Simulation summary

| formula | space group | case | functional | volume [Å³/atom] | lab value |
|---|---|---|---|---|---|
| YPdAl5 | P4/mmm | +1% uniaxial strain along [100] | HISS+SOC | 18.2 | - |
| B2 AuTi | Pm-3m, No. 221 | - | DFT (PBEsol) | 16.7 | volume 17.23 Å³/atom (diffraction) |
| As2BiSb | R3m, No. 160 | - | r²SCAN+rVV10 | 28.2 | - |
| AsO2 | C2/m, No. 12 | - | r²SCAN+D3(BJ) | 12.4 | AsO2 (Pnma): volume 13.63 Å³/atom (diffraction) |
| Hf5Ga2C3 | R-3m | -1.6% biaxial strain in the (10-10) plane | MACE-MPA-0 (machine-learned potential) | 15.3 | - |
| AlWZr2 | P4/mmm, No. 123 | - | PET-MAD-S 1.6 (machine-learned potential) | 19.3 | - |
| Cd2Y3 | P4/mmm, No. 123 | at 6 GPa | PET-OMAD-S (machine-learned potential) | 23.9 | - |
| GeS4Sb2 | R3m, No. 160 | +0.8% (0001) biaxial strain | rev-vdW-DF2 | 23.4 | - |
| Cu2CdSiSe2Te2 | Fmm2 | - | DFT (PBEsol) | 24.6 | - |
| MgV2O5 | Cmcm | at 3 GPa | SevenNet-l3i5 (machine-learned potential) | 12.8 | - |
| FeLaO3 | P4/mbm, No. 127 | - | r2SCAN meta-GGA | 12.1 | FeLaO3 (Pnma): volume 12.11 Å³/atom (diffraction) |
| Pb3SnMgTe5 | R3m | -2% uniaxial strain along [11-20] | r2SCAN meta-GGA | 32.5 | - |
| CSi2V2Y2 | C2/m, No. 12 | - | r2SCAN meta-GGA | 16.9 | - |
| CoNi2Si5W | Imm2, No. 44 | - | DFT (PBEsol) | 13.4 | - |
| Fe3Ni5 | R-3m, No. 166 | - | EAM (force field) | 10.7 | - |
| CdNiPt4 | P4/mmm, No. 123 | - | DFT-LDA | 14.4 | - |
| AsBaCu | I4_1md, No. 109 | - | DFT (PBEsol) | 23.9 | - |
| MoB | I41/amd | at 6 GPa | PET-MAD-S 1.6 (machine-learned potential) | 10.1 | MoB (I41/amd) at ambient pressure: volume 10.23 Å³/atom (diffraction) |
| HfN8Si5 | I-4, No. 82 | - | r2SCAN meta-GGA | 10.4 | - |
| Cl6KNaTh | Cm, No. 8 | - | MACE-MPA-0 (machine-learned potential) | 38.8 | - |
| BIn5P6 | C2/m, No. 12 | - | DFT (PBEsol) | 19.2 | - |
| Sb2SrZn2 | P-3m1, No. 164 | [1-100] axis strained uniaxially by +2.4% | r2SCAN meta-GGA | 27.6 | unstrained Sb2SrZn2 (P-3m1): volume 27.06 Å³/atom (diffraction) |
| C18H4Cl4As4S4 | P-1, No. 2 | - | rVV10 | 15.9 | - |
| AgBiNi3Pd3 | Amm2, No. 38 | ferromagnetic configuration | DFT (PBEsol) | 14.4 | - |